- NbS2 (P-6m2): r²SCAN+D3(BJ) calculated density 4.511 g cm⁻³, average distance from each atom to its closest neighbor 2.470 angstrom, unit-cell parameter a 3.331 angstrom, c-axis lattice parameter 24.06 angstrom, average distance from the S site to its 3 nearest neighbors 2.470 angstrom; vs measured: NbS2 (P-6m2): a = 3.31 Å (film, 1 layer); NbS2 (phase not stated): density = 4.4 g/cm³